With PBEsol, we obtain for Pb3ZrTi2O9 (Cmm2) a calculated electronic band gap of 2.04 eV.

Calculations on dimanganese phosphide (Mn2P) (P-62m) (ferromagnetic) with PBE yield a net magnetization of 1.13 Bohr magnetons per atom.

Calculations on MgZn3O4 (Cm) (-0.5% uniaxial strain along [001]) with PBEsol yield a d_max from Mg to its first coordination shell of 1.976 Å and an average lateral strain of 0.182 %.

With SevenNet-0 (machine-learned potential), we obtain for HfZrCu6B (P4mm) a cell volume per atom of 13.5 Å3/atom.

Calculations on ordered MoSe1.5Te0.5 (P3m1) (-0.75% strain applied along the [0001] axis) with PBE+D3(BJ) (remark: doubtful) yield an average high-frequency dielectric constant of 15.86 and a zero-frequency electronic refractive index (directional average) of 3.982.

With HSEsol, we obtain for AgLi2Sb (Fm-3m) a calculated electronic band gap of 0.00 eV.

Calculations on Ag2NiF5 (C2/c) with PBE+U yield a maximum atom-resolved spin moment of 1.830 Bohr magnetons.

With TPSS, we obtain for VCr2N3 (R32) a calculated electronic band gap of 0.00 eV.

With PET-OMat-S (machine-learned potential), we obtain for TiTaRuCu (P4mm) a cell volume per atom of 15.0 Å3/atom.

Calculations on Y3Sc4GaN8 (Pmmm) with PET-OMat-S (machine-learned potential) yield a modulus of rigidity (Hill average) of 114.8 GPa and an E_Hill of 281.8 GPa.

With PBE, we obtain for layered hexagonal aluminium nitride (P63/mmc) (-1.2% strain applied along the [0001] axis) a strain energy of 1.104 meV/atom and a uniaxial normal stress (compression negative) of -2.670 GPa.

Calculations on CoAl3 (P4/mmm) with revTPSS yield a density of states within about 0.2 eV of the Fermi energy of 0.436 states/eV per atom and a ⟨vF⟩ of 5.880 10⁵ m/s.

Calculations on Gd3Ru2IrGa8 (Immm) with PBE+U yield a cell volume per atom of 18.7 Å3/atom.

With PBE, we obtain for LiSe (P63/mmc) a cell volume per atom of 19.7 Å3/atom.

With PET-MAD-S 1.6 (machine-learned potential), we obtain for M'-yttrium orthotantalate (P2/c) (under biaxial strain of +3% in the (100) plane) a strain energy of 17.05 meV/atom and an average in-plane normal stress (+ tensile, − compressive) of 7.000 GPa.

With PET-OMAD-S (machine-learned potential), we obtain for ordered ZnGa0.5Al1.5 (Pmmm) (at p = 3 GPa) a cell volume per atom of 17.3 Å3/atom.

Calculations on K2CuSbBr6 (Fm-3m) with r2SCAN yield a cell volume per atom of 31.6 Å3/atom.

With revPBE, we obtain for NiAs-type ZrTe (P63/mmc) a calculated electronic band gap of 0.00 eV.

Calculations on Ta2AsP (Imm2) with PBE+SOC yield a density of states within about 0.2 eV of the Fermi energy of 0.122 states/eV per atom.

With MACE-MPA-0 (machine-learned potential), we obtain for Sn2CSi (P21/m) (remark: without LO-TO splitting) a highest Γ-point phonon frequency of 590 1/cm.

With PBE, we obtain for GeSiN2O (Cm) (-1.5% strain applied along the [100] axis) a CBM effective mass of 0.45 mₑ.

Calculations on HfTiSiGe (Pm) with TPSS yield a density of states within about 0.4 eV of the Fermi energy of 0.527 states/eV per atom.

Calculations on anatase-type tin(IV) oxide (I41/amd) with GW (G₀W₀@PBE) yield a calculated electronic band gap of 3.25 eV. In the lab, SnO2 (rutile, P42/mnm) shows a band gap of 3.7 eV.

Calculations on Li2HfMoO6 (R3) (under biaxial strain of -1.6% in the (0001) plane) with revPBE yield a strain energy of 5.127 meV/atom and an average in-plane normal stress (+ tensile, − compressive) of -4.425 GPa.

With PBE, we obtain for Ta2WAl9 (Fmmm) a density of states within about 0.4 eV of the Fermi energy of 0.289 states/eV per atom.

Calculations on zinc blende boron monophosphide (F-43m) (under biaxial strain of +0.75% in the (001) plane) with LDA yield a calculated electronic band gap of 1.06 eV. When unstrained BP (F-43m) is measured, the band gap is 2.1 eV.

With PBE+D3(BJ), we obtain for TaNbW2Se8 (P-6m2) (-1% uniaxial strain along [11-20]) a calculated electronic band gap of 0.00 eV.

With r2SCAN, we obtain for cinnabar-phase mercury(II) selenide (P3121) a density of states within about 0.4 eV of the Fermi energy of 0.338 states/eV per atom.

With LDA, we obtain for ZrVSi (P4/nmm) (strained +3% in shear between [001] and [100]) a density of states within about 0.2 eV of the Fermi energy of 0.486 states/eV per atom, a strain energy of 4.802 meV/atom and a shear component of the stress tensor of 3.290 GPa.

With PBEsol, we obtain for ordered Ga0.5Al0.5N (P3m1) (under biaxial strain of -1% in the (11-20) plane) a strain along the (11-20) plane normal of 0.669 %.

With PBEsol, we obtain for ordered In1.5Ga0.5O3 (R3) a calculated lowest direct band-gap energy E_dir of 1.446 eV.

Calculations on double perovskite barium magnesium tungstate (Fm-3m) (-4.5% strain applied along the [001] axis) with PBE (remark: without LO-TO splitting) yield a highest Γ-point phonon frequency of 816 1/cm. Experimentally, unstrained Ba2MgWO6 (Fm-3m) has a highest zone-centre phonon of 812 cm⁻¹ (powder, Raman).